DFT results

* CaRuO4 (P-1): r2SCAN net magnetic moment 0.00 μB per atom
* C2O2N2Br2 (No. 14): r²SCAN+rVV10 shear modulus 3 GPa, Young's modulus 9 GPa
* Y2Mo3Si4 (No. 14), (110) slab: r2SCAN work function 2.81 eV
* YRh2Ge2 (No. 139): r2SCAN volume 17.4 Å³ per atom [observed: volume 17.18 Å³/atom (diffraction)]
* ZnInGaO4 (No. 8): HSE06 calculated band gap 3.00 eV [observed: ZnInGaO4 (R-3m): band gap 3.27 eV (powder, optical gap)]
* CdZn2Te2S (No. 36): r²SCAN+rVV10 electron mass in the lightest direction 0.12 mₑ, electron mass in the heaviest direction 0.15 mₑ, electrons' distance to the next band at their edge 0.79 eV, electrons' least distance to the next band, among the states near their edge 0.70 eV, distance from the electrons' edge to the other spin's 0.00 eV, hole mass in the lightest direction 0.45 mₑ
* Zr9TiIn2 (No. 123): r2SCAN bulk modulus 99 GPa
* Sc3SbTe2 (No. 71): r2SCAN volume 25.5 Å³ per atom